| formula | space group | case | method | remark | result | experimental value |
|---|---|---|---|---|---|---|
| Al2PSb | P3m1 | neutral Sb-on-P antisite, 36-atom cell | DFT-PBEsol | - | theoretical largest eigenvalue gap in the neighborhood of the Fermi level 0.325 eV; theoretical HOMO-LUMO energy gap ΔEHL 0.325 eV | - |
| Li2CaSiO4 | I-42m | neutral Ca vacancy, 32-atom cell | rSCAN | - | theoretical largest eigenvalue gap in the neighborhood of the Fermi level 6.088 eV; theoretical HOMO-LUMO energy gap ΔEHL 0.000 eV | - |
| Cd1 Cl1 H1 O1 | P63mc, no. 186 | Al-on-Cd substitution, 1 out of 8 | PBE+D3 | - | theoretical largest eigenvalue gap in the neighborhood of the Fermi level 2.341 eV; theoretical HOMO-LUMO energy gap ΔEHL 0.000 eV | - |
| Si | - | neutral interstitial Cu, cell size N_atoms = 32 | DFT-HSE06 | - | theoretical largest eigenvalue gap in the neighborhood of the Fermi level 0.653 eV; theoretical HOMO-LUMO energy gap ΔEHL 0.000 eV | undoped Si (Fd-3m): band gap = 1.11 eV (300 K) |
| Sn3Ge3N8 | Pm | C substituting for N (site 1 of 8), 6.25% C | HSE06@PBE | - | theoretical largest eigenvalue gap in the neighborhood of the Fermi level 1.640 eV; theoretical HOMO-LUMO energy gap ΔEHL 1.640 eV; total magnetization of the cell 1 μB; maximum local spin moment 0.235 μB | - |
| NaHS | P21/m | neutral Na vacancy, 36-atom cell | DFT-HSE06 | - | theoretical largest eigenvalue gap in the neighborhood of the Fermi level 4.348 eV; theoretical HOMO-LUMO energy gap ΔEHL 0.000 eV; total magnetization of the cell 1 μB; maximum local spin moment 0.123 μB | - |
| ordered CdS0.2Te0.8 | Cm, no. 8 | Sb-on-Cd substitution (site 4 of 5), 1 out of 15 | DFT-PBE | doubtful: the moment doesn't fit the electron count, so bands are partly filled on this k-mesh | theoretical largest eigenvalue gap in the neighborhood of the Fermi level 0.467 eV; theoretical HOMO-LUMO energy gap ΔEHL 0.000 eV | - |
| K2NaCl3 | P-3m1 | Se substituting for Cl (next to 6 K), under +1.5% of biaxial strain in the (0001) plane ({111} on the underlying cubic axes), 16.7% Se | PBE0 | - | theoretical largest eigenvalue gap in the neighborhood of the Fermi level 2.787 eV; theoretical HOMO-LUMO energy gap ΔEHL 0.000 eV; total magnetization of the cell 1 μB; maximum local spin moment 0.614 μB | - |
| ordered BSi6.5Sn7.5 | Cm, no. 8 | closely spaced impurity pair | DFT-r2SCAN | - | theoretical largest eigenvalue gap in the neighborhood of the Fermi level 0.573 eV; theoretical HOMO-LUMO energy gap ΔEHL 0.000 eV | - |
| Hg3 S2 Te1 | C2, no. 5 | - | PBE+D3(BJ) | - | theoretical largest eigenvalue gap in the neighborhood of the Fermi level 0.655 eV; theoretical HOMO-LUMO energy gap ΔEHL 0.655 eV | - |
| Al5 As6 Ga1 | P3m1, no. 156 | neutral As vacancy (site 6 of 6), cell size N_atoms = 36 | DFT-HSE06 | doubtful: differences from other cells or methods may come from unequal k-meshes, smearings or other settings | theoretical largest eigenvalue gap in the neighborhood of the Fermi level 0.705 eV; total magnetization of the cell 1 μB; maximum local spin moment 0.077 μB | - |
| ordered In0.4Al0.6Sb | Cm, no. 8 | neutral In-on-Al antisite defect (site 1 of 3), cell size N_atoms = 30 | DFT-PBE | - | theoretical largest eigenvalue gap in the neighborhood of the Fermi level 0.231 eV; theoretical HOMO-LUMO energy gap ΔEHL 0.231 eV | - |
| ordered Hf0.75Zr0.25O2 | I-42m, no. 121 | - | DFT (LDA) | - | theoretical largest eigenvalue gap in the neighborhood of the Fermi level 4.332 eV; theoretical HOMO-LUMO energy gap ΔEHL 4.332 eV | - |
| alpha-Si3N4 | P31c | neutral N vacancy (site 4 of 4), 28-atom cell | PBE+D4 | - | theoretical largest eigenvalue gap in the neighborhood of the Fermi level 2.803 eV; theoretical HOMO-LUMO energy gap ΔEHL 0.000 eV | undoped Si3N4 (P31c): optical gap = 5.6 eV (powder, diffuse reflectance edge) |
| Ge3 Si4 | Cm, no. 8 | neutral Si-on-Ge antisite defect (site 3 of 6), cell size N_atoms = 42 | DFT (LDA) | - | theoretical largest eigenvalue gap in the neighborhood of the Fermi level 0.304 eV; theoretical HOMO-LUMO energy gap ΔEHL 0.304 eV | - |
| O4 V1 Y1 | I41/amd, no. 141 | - | PBE0 | - | theoretical largest eigenvalue gap in the neighborhood of the Fermi level 5.182 eV; theoretical HOMO-LUMO energy gap ΔEHL 5.182 eV | optical gap = 3.7 eV (powder, 295 K, inflection point of the photoluminescence excitation edge) |
| ordered Si0.5Sn0.25Ge0.25 | P-4m2, no. 115 | - | HSE06@PBE | - | theoretical largest eigenvalue gap in the neighborhood of the Fermi level 0.587 eV; theoretical HOMO-LUMO energy gap ΔEHL 0.587 eV | - |
| O2 Si1 | Fddd, no. 70 | neutral Si vacancy, cell size N_atoms = 36 | HSE06@PBE | - | theoretical largest eigenvalue gap in the neighborhood of the Fermi level 3.796 eV; theoretical HOMO-LUMO energy gap ΔEHL 1.468 eV; total magnetization of the cell 4 μB; maximum local spin moment 0.593 μB | undoped O2 Si1 (phase not stated): band gap = 9.0 eV (300 K) |
| Al1 Ga5 P6 | Cm, no. 8 | Si-on-Ga substitution (site 3 of 3), 6.67% Si substitution | MS2 | - | theoretical largest eigenvalue gap in the neighborhood of the Fermi level 1.800 eV; theoretical HOMO-LUMO energy gap ΔEHL 0.000 eV | - |
| hexagonal Li3Sb | P63/mmc | Pb substituting for Li (9-fold site), 1 in 18 | DFT-PBEsol | - | theoretical largest eigenvalue gap in the neighborhood of the Fermi level 0.541 eV; theoretical HOMO-LUMO energy gap ΔEHL 0.000 eV | Li3Sb (hexagonal, P63/mmc): band gap = 1.0 eV (n-type photocathode) |
| ordered Ge0.25Si0.75 | P3m1, no. 156 | neutral Si-on-Ge antisite defect, cell size N_atoms = 36 | DFT-r2SCAN | - | theoretical largest eigenvalue gap in the neighborhood of the Fermi level 0.602 eV; theoretical HOMO-LUMO energy gap ΔEHL 0.602 eV | - |
| α-quartz GeO2 | P3121 | - | HSE06@PBE | - | theoretical largest eigenvalue gap in the neighborhood of the Fermi level 5.292 eV; theoretical HOMO-LUMO energy gap ΔEHL 5.292 eV | band gap = 6.6 eV (hexagonal, quartz type) |
| Mo1 S1 Se1 | P63mc, no. 186 | Bi-on-S substitution, 1 out of 8 | DFT-HSE06 | - | theoretical largest eigenvalue gap in the neighborhood of the Fermi level 0.679 eV; theoretical HOMO-LUMO energy gap ΔEHL 0.000 eV; total magnetization of the cell 1 μB; maximum local spin moment 0.213 μB | Mo1 S1 Se1 (P3m1): optical gap = 1.68 eV (film, 1 layer, photoluminescence) |
| alpha-ZnAl2S4 | - | neutral interstitial O, cell size N_atoms = 28 | PBE0@PBE | - | theoretical largest eigenvalue gap in the neighborhood of the Fermi level 3.616 eV; theoretical HOMO-LUMO energy gap ΔEHL 3.616 eV | undoped ZnAl2S4 (Fd-3m): band gap = 3.5 eV (single crystal, 300 K, optical absorption edge) |